Computed values

DFT (PBE) predicts that cubic Laves phase HfNi2 has an average volume per atom of 13.9 A^3/atom. Measurements on it find a volume of 13.72 Å³/atom (diffraction).

DFT (PBE) gives MoAl2 in P6/mmm an average volume per atom of 15.2 A^3/atom.

DFT (PBEsol) predicts that rock-salt CaSe in Fm-3m (+2.25% uniaxial strain along [001]) has an average volume per atom of 25.7 A^3/atom.

PBE+D3(BJ) gives ordered K0.25Na0.75H in Pm-3m an average volume per atom of 15.8 A^3/atom.